Calculated properties

## Mo1 N4 Nb2 Ti1 [Pmm2]
PET-OMAD-S (machine-learned potential) results
lowest zone-center optical phonon frequency (negative if imaginary): 184.8 cm^-1

## Cd2 Hg3 S3 Se2 [Imm2]
HSEsol results
calculated direct band gap: 0.677 eV

## C1 N2 Ti1 V2 [P-3m1]
PET-OMAD-S (machine-learned potential) results
remark: without LO-TO splitting
ω$_{max}$(Γ): 686 cm^-1

## Nb1 Re2 Zr1 [P4/mmm], applied [100]–[001] shear of +2.25%
PBEsol results
remark: without LO-TO splitting
ω$_{max}$(Γ): 282 cm^-1

## Pb1 Se6 Sn2 Ta3 [P-62m]
r2SCAN results
average volume per atom: 24.0 Å³ per atom

## Na1 P1 Te2 Zr2 [R-3m]
MACE-MPA-0 (machine-learned potential) results
remark: without LO-TO splitting
ω$_{max}$(Γ): 330 cm^-1

## Al1 Ba1 Cu2 [R3m]
HSE06 results
average volume per atom: 24.0 Å³ per atom

## Mo2 V1 [I4/mmm]
HSE06 results
remark: without LO-TO splitting
ω$_{max}$(Γ): 323 cm^-1

## Al3 N8 Sc5 [R-3m]
BEEF-vdW results
remark: doubtful: it includes the strain energy of another functional's geometry
ΔE$_{f}$: -1.56 eV per atom

## ZnTe [P63mc]
r2SCAN results
lowest zone-center optical phonon frequency (negative if imaginary): 17.59 cm^-1
mean electronic dielectric constant ε$_{∞}$: 7.810
zero-frequency electronic refractive index (directional average): 2.795
experimental value: ZnTe (F-43m): electronic permittivity 7.28; ZnTe (cubic, F-43m): refractive index 2.684 (at 10000 nm)

## ScPtSn [F-43m]
PBEsol results
incompressibility: 120 GPa

## Ge1 Mg1 N2 [I-42d]
PET-OMat-S (machine-learned potential) results
average volume per atom: 12.1 Å³ per atom